compound	space group	expt.	theory	atomic volume [Å³ per atom]
Cs₂AgYBr₆	Fm3̄m	-	r²SCAN+rVV10	34.7
O3-NaScO₂	R3̄m	volume = 11.77 Å³/atom (diffraction)	DFT (r2SCAN)	11.6
SmPt2Si2	P4/nmm	-	DFT (r2SCAN)	17.5
YAgSe₂	P3m1	-	DFT (r2SCAN)	26.4